{"formula": "Cu2HgSnS4", "sg": "I-42m", "xc": "WC", "average volume per atom [Å³ per atom]": 21.2}
{"formula": "KCdCO3F", "sg": "P-6m2, #187", "xc": "r2SCAN", "average volume per atom [Å³ per atom]": 14.0, "experiment": "volume = 14.44 Å³/atom (293 K, diffraction)"}
{"formula": "delta′-dititanium nitride", "xc": "MS-PBEl", "average volume per atom [Å³ per atom]": 12.7, "experiment": "volume = 12.58 Å³/atom (diffraction)"}
{"formula": "ordered Na0.5Li0.5TaO3", "sg": "R3, #146", "case": "ordering with R3 symmetry, 50% of pairs unlike", "xc": "r2SCAN+D3(BJ)", "average volume per atom [Å³ per atom]": 11.9}